compound, space group, theory, result, expt.
Co2VZr2, Immm, r2SCAN meta-GGA, ε2 at 3 eV excluding the intraband (Drude) term 19; ε2 at 5 eV excluding the intraband (Drude) term 8.5, -
In4PtRhSr2, Amm2, r2SCAN meta-GGA, ε′(633 nm) -2.3; imaginary part of the relative permittivity at 633 nm 12, -
Co6Ni3Ir, P21/m, r2SCAN meta-GGA, heat of formation -0.01 eV/atom, -
KLi6O6Ta, R-3m, r2SCAN meta-GGA, EFG Vzz (K) -1.60 ×10²¹ V/m²; quadrupole asymmetry parameter for potassium 0.00; K quadrupolar coupling magnitude 2.34 MHz; position of the highest-frequency peak in the potassium NQR spectrum 1.17 MHz; EFG Vzz (Li) 0.23 ×10²¹ V/m²; quadrupole asymmetry parameter for lithium 0.29, -
AlSi3Sr3, C2/m, r2SCAN meta-GGA, n(Al 3p) per atom summed over filled states 2.3; EF-referenced center of mass of the occupied Al 3p partial DOS -3.83 eV; n(Si 3p) per atom summed over filled states 3.6; EF-referenced center of mass of the occupied Si 3p partial DOS -2.43 eV, -
KIrPtGe2, I-4m2, r2SCAN meta-GGA, heat of formation -0.46 eV/atom, -
BErFe4, P6/mmm, r2SCAN meta-GGA, first-neighbor distance r(Fe–B) 2.10 angstrom; nearest-neighbour spacing d(Fe–Fe) 2.48 angstrom; first-neighbor distance r(Er–B) 2.91 angstrom; first-neighbor distance r(Er–Fe) 2.91 angstrom, -
CoNb2Pt, P4/mmm, r2SCAN meta-GGA, average volume per atom 15.4 Å^3/atom, -
CuS4SnTl2, I-4, r²SCAN+rVV10, electron effective mass m* 3.70 mₑ, -
As2HfSc, I4_1/amd, r2SCAN meta-GGA, B0 113 GPa, -
Ag3Cr2O8, Cmce, r2SCAN meta-GGA, resistivity–mean free path product along the worst axis 480 ×10⁻¹⁶ Ω m²; spin polarization of the current -67 %, -
CoO3Zn, P-1, r²SCAN+U, B0 192 GPa, -
Er5Si3C, P63/mcm, r2SCAN meta-GGA, C_abs/V of a small sphere in water (400–700 nm) 15 μm²/μm³; C_abs/V of a small sphere in water (700–1350 nm) 6.4 μm²/μm³, -
YbOs2P2, I4/mmm, r2SCAN meta-GGA, average interband contribution to Im(ε) in the 800–2500 nm range 26, -
C14H9CuN6S, P-1, r2SCAN meta-GGA, r2SCAN-calculated gap in the absence of spin-orbit effects 0.67 eV, -
SrLa2Mg3, P4/mmm, r2SCAN meta-GGA, heat of formation -0.09 eV/atom, -
NbNi4Zn3, R-3m, r2SCAN meta-GGA, ε′(633 nm) 6.6; imaginary part of the relative permittivity at 633 nm 36, -
Rh3Y4Zn, Pmmm, r2SCAN meta-GGA, Y 4d contribution to N(EF) in states per eV per Y atom 0.48; Rh 4d contribution to N(EF) in states per eV per Rh atom 0.28; Zn 3d contribution to N(EF) in states per eV per Zn atom 0.014, -
AlNbNi14, P4/mmm, r2SCAN meta-GGA, D(EF) 1.03 per eV per atom, -
Dy3Ni7B2, P63/mmc, r2SCAN meta-GGA, average volume per atom 13.0 Å^3/atom, volume = 13.33 Å³/atom (diffraction)
Mn3O2F4, P-1, r²SCAN+U, first-neighbor distance r(Mn–O) 1.88 angstrom; first-neighbor distance r(Mn–F) 1.93 angstrom, -
K2O7PaV2, C2/m, r²SCAN+U, magnetic moment 0.25 Bohr magnetons per atom, -
magnesium metagermanate (MgGeO3), P2_1/m, r²SCAN+rVV10, average net Bader charge per Mg atom 1.76 e; average net Bader charge per Ge atom 2.47 e; average net Bader charge per O atom -1.41 e, -
HSTl, Cmcm, r2SCAN meta-GGA, average net Bader charge per Tl atom 0.62 e; average net Bader charge per H atom -0.05 e; average net Bader charge per S atom -0.58 e, -
Fr2Cu3SnF12, R-3m, r2SCAN meta-GGA, effective density of states for holes at room temperature 2e+20 cm⁻³; ΔE to next VB (same spin) 0.13 eV; energy separation between the spin-up and spin-down valence-band maxima 0.08 eV, -
GeLaNRu, P4/nmm, r2SCAN meta-GGA, Ru quadrupolar coupling magnitude 89.9 MHz; position of the highest-frequency peak in the ruthenium NQR spectrum 27.0 MHz; EFG Vzz (Ge) 3.76 ×10²¹ V/m²; quadrupole asymmetry parameter for germanium 0.00; Ge quadrupolar coupling magnitude 17.8 MHz; position of the highest-frequency peak in the germanium NQR spectrum 2.97 MHz, -
Cu2Sc8Zn, C2/m, r2SCAN meta-GGA, magnetic moment 0.13 Bohr magnetons per atom, -
AgCu2SnF8, C2/m, r²SCAN+U, plasma frequency ωp 0.68 eV; rms band velocity at the Fermi level 0.68 ×10⁵ m/s; bulk resistivity × electron mean free path 77.5 ×10⁻¹⁶ Ω m²; minimum plasma frequency 0.39 eV; ħω_p (max) 0.89 eV; resistivity–mean free path product along the best axis 48.3 ×10⁻¹⁶ Ω m², -
Ga6ScV6, Immm, r2SCAN meta-GGA, n(Ga 4p) per atom summed over filled states 2.3; EF-referenced center of mass of the occupied Ga 4p partial DOS -2.57 eV, -
Ga4La3Ni2, C2/m, r2SCAN meta-GGA, C_abs/V of a small sphere in water (400–700 nm) 18 μm²/μm³; C_abs/V of a small sphere in water (700–1350 nm) 5.4 μm²/μm³, -
Cu3Sc2, Fdd2, r2SCAN meta-GGA, Sc 3d contribution to N(EF) in states per eV per Sc atom 1.22; Cu 3d contribution to N(EF) in states per eV per Cu atom 0.11, -
O6RhTl3, R-3, r2SCAN meta-GGA, mean Bader atomic volume of thallium 17.4 Å³; mean Bader atomic volume of rhodium 11.6 Å³; mean Bader atomic volume of oxygen 12.6 Å³, -